DFT results

CaHf4TiCo4NiSb6 (space group P3m1) by DFT (r2SCAN) → enthalpy of formation -0.73 eV atom⁻¹
CoZrLiSi (space group F-43m, No. 216) by DFT (r2SCAN) → V/N 13.1 Å³ per atom
Ti2Sr2O5 (space group P4_2/mmc, No. 131), wavelength: 633, thickness: 10 by r2SCAN, from the optical spectrum → Drude plasma energy ħω_p 3.12 eV
OsK2O2F4 (space group I4/mmm, No. 139) by hybrid DFT (HSE06) → theoretical direct band gap 3.13 eV
GaCuGeSiAs2P2 (space group P1, No. 1), (01-1) slab by DFT (r2SCAN) (remark: may be polar) → surface energy 0.98 J/m^2
ZnCd2MgSb4 (space group Pc, No. 7), (010) slab by DFT (r2SCAN) → surface energy 0.39 J/m^2
Ga2Se3 (space group P3_1, No. 144) by hybrid DFT (HSE06) → V/N 25.4 Å³ per atom [experiment: Ga2Se3 (Cc): volume = 24.56 Å³/atom (diffraction)]
Cs2BaCdBi2 (space group Pmc21) by hybrid DFT (HSE06) → theoretical direct band gap 0.41 eV
SnRbH3 (space group R3m, No. 160) by r2SCAN+rVV10 → magnetization M 0.00 μB/atom
Hf2B2N (space group R-3m, No. 166) by DFT-PBEsol → incompressibility 268 GPa
CdGaSbTe (space group R3m), temperature: 300, bands: hse06, doping: 20 by Boltzmann transport at a constant relaxation time (r2SCAN's bands fitted to HSE06's, with spin-orbit coupling) → maximum p-type power factor at room temperature (τ = 10 fs) 3.6 μW/(cm K²), peak thermoelectric power factor (PF) for holes along the most favourable axis at room temperature with a constant relaxation time of 10 fs 3.8 μW/(cm K²), thermoelectric power factor (PF) anisotropy ratio, best/worst axis, with hole doping optimised for the best axis (T = 300 K) 1.0
In3Li3Ge2 (space group P6_3/mcm, No. 193) by r2SCAN, for the best-conducting or the mean polarisation → lowest plasmon energy ħω_p (highest-conductivity or averaged polarization) 12.49 eV